Simulation summary

With DFT-PBEsol, we obtain for η-AuSn4 in #68 a volume of 25 Å³/atom. As measured, AuSn4 (Aea2) has a volume of 24.84 Å³/atom (diffraction).
Calculations on ReWMo2S8 in #187 with GFN1-xTB (tight binding) (remark: doubtful: it relaxed to a cell whose proportions differ from the given one's by over 8%) yield a volume of 17 Å³/atom.
Calculations on Co (cobalt metal) in #225 with EAM (force field) yield a volume of 11 Å³/atom. In experiments on it, the volume is 11.13 Å³/atom (diffraction).
With DFT (r2SCAN), we obtain for HfZrO4 (hafnium zirconate) in #166 a volume of 11 Å³/atom.
With PET-MAD-S 1.6 (machine-learned potential), we obtain for cubic strontium difluoride in #225 a volume of 16 Å³/atom. When SrF2 (Fm-3m) is measured, the volume is 16.26 Å³/atom (diffraction).
With PET-MAD-S 1.6 (machine-learned potential), we obtain for beta-molybdenum digermanide in #139 (-1% biaxial strain in the (001) plane) a volume of 15 Å³/atom. As measured, unstrained MoGe2 (Pnma) has a volume of 15.65 Å³/atom (diffraction).
With non-SCC DFTB (tight binding), we obtain for SiO2 (silicon(IV) oxide) in #9 (+1% uniaxial strain along [010]) a volume of 14 Å³/atom. In experiments on unstrained SiO2 (Cc), the volume is 14.74 Å³/atom (diffraction).
With DFT (r2SCAN), we obtain for W2Si3C5 in #119 (-1% biaxial strain in the (001) plane) a volume of 11 Å³/atom.
With DFT-PBEsol, we obtain for Li2Si2O5 (LS2) in #37 (+3% biaxial strain in the (001) plane) a volume of 12 Å³/atom. Experiment gives unstrained Li2Si2O5 (Ccc2) a volume of 11.23 Å³/atom (293 K, diffraction).
Calculations on SmRuSi in #129 (+0.8% biaxial strain in the (001) plane) with DFT-PBEsol yield a volume of 20 Å³/atom. Experimentally, unstrained SmRuSi (P4/nmm) has a volume of 19.50 Å³/atom (diffraction).
Calculations on TiRu2IrO8 in #10 (-0.8% uniaxial strain along [100]) with vdW-DF2 yield a volume of 11 Å³/atom.
With rev-vdW-DF2, we obtain for Ga2InB3Sb6 in #156 a volume of 22 Å³/atom.